B2 AuZn, -0.5% uniaxial strain along [111]; WC; DOS within ~0.2 eV of E_F 0.233 states/eV per atom; average Fermi velocity 15.24 10⁵ m/s; direction-averaged ω_p 9.512 eV; intraband plasma frequency ω_p (E ∥ ab) 9.490 eV; c-axis Drude plasma frequency 9.556 eV; directionally averaged resistivity–mean free path product 8.086 10⁻¹⁶ Ω m²
C2HfSi (P3m1), at 2 GPa; DFT (PBEsol); average volume per atom 12.8 A^3/atom
fcc niobium dihydride; DFT (PBEsol); a-axis lattice constant 4.515 Å; theoretical density 6.852 g cm⁻³; average distance from each atom to its closest neighbor 1.955 Å; vs lab value: a = 4.56 Å (fluorite)
ZnPt (Pm-3m); r2SCAN meta-GGA; calculated electronic band gap 0.00 eV
AgLi (P4/mmm), 3 + 3 superlattice; DFT (PBEsol); direction-averaged ω_p 6.513 eV; intraband plasma frequency ω_p (E ∥ ab) 6.577 eV; c-axis Drude plasma frequency 6.383 eV; directionally averaged resistivity–mean free path product 11.18 10⁻¹⁶ Ω m²; basal-plane ρλ 10.90 10⁻¹⁶ Ω m²; ρλ along the c-axis 11.78 10⁻¹⁶ Ω m²
AsKZn (P63/mmc), +1.5% uniaxial strain along [0001]; DFT (PBEsol); average volume per atom 26.2 A^3/atom; vs lab value: unstrained AsKZn (P63/mmc): volume 26.43 Å³/atom (diffraction)
B2 AlIr (Pm-3m); DFT (PBE); B_0 230 GPa
AlNaSi (P4/nmm), -2% biaxial strain in the (001) plane; DFT (PBEsol); average volume per atom 19.9 A^3/atom; vs lab value: unstrained AlNaSi (P4/nmm): volume 21.03 Å³/atom (diffraction)
AlB2N2P (P3m1); DFT-LDA; heat of formation -0.83 eV per atom
MgO2Zn (P4/mmm), +0.8% biaxial strain in the (110) plane; GW (G₀W₀@PBE); calculated smallest direct gap 4.455 eV; vs lab value: MgO2Zn (alloy, P63mc): band gap 4.5 eV (film)
AgNi2Sn (Fm-3m); DFT-LDA; heat of formation -0.10 eV per atom
CsCl-type cobalt monoaluminide; r2SCAN meta-GGA (remark: without LO-TO splitting); highest Γ-point phonon frequency 348 cm⁻¹
Li2PdSb (F-43m); DFT (PBEsol); theoretical density 6.445 g cm⁻³; average distance from each atom to its closest neighbor 2.726 Å; a-axis lattice constant 6.295 Å; average of the 8 shortest interatomic distances from the Sb site 2.726 Å
diamond cubic Si (Fd-3m); PET-MAD-S 1.6 (machine-learned potential); average volume per atom 20.2 A^3/atom; vs lab value: volume 20.02 Å³/atom (diffraction)
Al2GaN3 (I4/mmm), +1% uniaxial strain along [100]; rev-vdW-DF2; harmonic average of the effective mass of holes over crystal directions 0.733 m_e
CN2Ti2V (I4mm); DFT (PBEsol); heat of formation -1.37 eV per atom
KLiTe (P4/nmm), at 4 GPa; rev-vdW-DF2 (remark: doubtful); harmonic average of the effective mass of holes over crystal directions 0.693 m_e
B2 WMo (Pm-3m); EAM (force field); Hill-averaged shear modulus G_H 137.4 GPa; aggregate Young's modulus Y (VRH) 356.9 GPa; c11 488.1 GPa; c12 199.1 GPa; c44 132.9 GPa; polycrystalline Poisson's ratio ν (Hill average) 0.299
diamond-cubic germanium, -0.75% biaxial strain in the (001) plane; GFN1-xTB (tight binding); calculated electronic band gap 0.00 eV
c-boron nitride, -1% biaxial strain in the (001) plane; RPBE; harmonic average of the effective mass of holes over crystal directions 0.523 m_e; strain energy per atom 3.266 meV per atom; direction-averaged in-plane stress σ_ip (positive for tension) -8.826 GPa
zinc-blende boron monophosphide (F-43m); GFN1-xTB (tight binding); average volume per atom 12.0 A^3/atom; vs lab value: volume 11.68 Å³/atom (diffraction)
SeTeZn2 (P-4m2), at 6 GPa; PET-MAD-S 1.6 (machine-learned potential); isotropic average of the lattice thermal conductivity tensor at 300 K 16.97 W/m·K; lattice thermal conductivity κ_⊥ (normal to c) at 300 K 17.37 W/m·K; lattice thermal conductivity parallel to c (300 K) 16.18 W/m·K; κ_l,avg (300 K, no isotope scattering) 17.96 W/m·K
AlGaN2 (R3m), +1% uniaxial strain along [1-100], other dimensions held; DFT (PBEsol); average distance from each atom to its closest neighbor 1.911 Å; shortest N–neighbor distance in the first coordination shell 1.893 Å; maximum first-shell N–neighbour separation r_max 1.962 Å
beta-lithium aluminide (Fd-3m), +2% uniaxial strain along [110]; r2SCAN meta-GGA; DOS within ~0.2 eV of E_F 0.130 states/eV per atom; strain energy per atom 1.628 meV per atom; uniaxial stress σ (positive in tension) 1.696 GPa
CdAs2 (I4122), at 1.5 GPa; DFT (PBE) (remark: doubtful: the gap is so narrow that the bands may be inverted); harmonic average of the effective mass of holes over crystal directions 0.178 m_e; vs lab value: CdAs2 (I4122) at ambient pressure: hole mass 0.346 m_e (in the basal plane, cyclotron resonance)
TiMoSiC (P63mc); MACE-MPA-0 (machine-learned potential); average volume per atom 12.8 A^3/atom
LuTiH4 (P4/mmm); PET-OMAD-S (machine-learned potential); B_0 104 GPa
zinc-blende CdTe (F-43m), +3.6% biaxial strain in the (001) plane; Stillinger-Weber (force field); average volume per atom 35.8 A^3/atom; vs lab value: unstrained CdTe (F-43m): volume 34.01 Å³/atom (diffraction)
α-CsCl (Pm-3m); DFT (PBE) (remark: without LO-TO splitting); highest Γ-point phonon frequency 74 cm⁻¹; vs lab value: CsCl (Pm-3m): highest zone-centre phonon 101 cm⁻¹ (film, far-infrared transmission)
Al2AsSb (P-4m2), -2% biaxial strain in the (001) plane; DFT (PBE); average volume per atom 26.5 A^3/atom
monocalcium silicate (CaSiO3) (R-3c), on the lattice of CaCO3; PBE+D3(BJ); calculated electronic band gap 3.64 eV
B1 yttrium monosulphide, +1.6% biaxial strain in the (001) plane; PET-OMAD-S (machine-learned potential); average volume per atom 20.9 A^3/atom; vs lab value: unstrained YS (Fm-3m): volume 20.65 Å³/atom (diffraction)